How well do first-principles methods describe D023 HfAl3?

Lattice constant a. Calculations give 3.929 Å with LDA, 4 Å with PBE, 3.955 Å with r2SCAN+D3, 3.976 Å with HSE06, 3.972 Å with r2SCANh, 3.968 Å with r2SCAN+rVV10, 4.027 Å with RPBE, 3.968 Å with PBEsol, 3.973 Å with r2SCAN, 3.969 Å with r2SCAN0, 3.923 Å with HSE06+D3, 3.986 Å with rev-vdW-DF2, 3.981 Å with PBE0 and 3.997 Å with LAK. Measurements give 3.989 Å (ZrAl3 type), 3.988 Å (powder X-ray diffraction), 3.89 Å (TiAl3 type (DO22), high-temperature form) and 3.98 Å (ZrAl3 type (DO23), slightly Al-rich).